Q: What does r2SCAN+U give for Cs3NiO2(O2)2 (P-1, No. 2)?
A: The density is 4.05 g/cm³ and the energy relative to the most stable decomposition products is 15 meV atom⁻¹.

Task: estimate the HSE06 result for layered antiperovskite Li7O2Br3 (I4/mmm, No. 139).
Answer: calculated smallest direct band-gap energy E_g,dir 6.23 eV

Task: estimate the PBEsol, at 300 K with vibrations result for Sc2Pt5Be2Al (P4/mbm).
Answer: PBEsol volume at room temperature including vibrational effects 14.38 Å3/atom

Task: estimate the r²SCAN result for Li2FeC (P6/mmm, No. 191).
Answer: compression modulus 66 GPa

Q: What does r²SCAN give for SrNi (P63/mmc)?
A: The magnetic moment is 0.09 μ_B/atom.

Experiment gives As4S (duranusite, Pmna) a density of 4.5 g/cm³ (calculated from cell, X-ray).
Task: estimate the r²SCAN result for As4S (Cmcm, No. 63).
Answer: density 3.99 g/cm³, energy relative to the most stable decomposition products 40 meV atom⁻¹ and atomisation energy per atom 2.91 eV/atom

Task: estimate the r²SCAN result for Ti3Be5 (P4/mmm, No. 123).
Answer: volume per atom 11.5 Å3/atom

Measurements on BaMo(PO4)2 (C2/m) find a volume of 14.06 Å³/atom (diffraction).
Q: What does r2SCAN+U give for yavapaiite-type BaMo(PO4)2?
A: The volume per atom is 14.2 Å3/atom.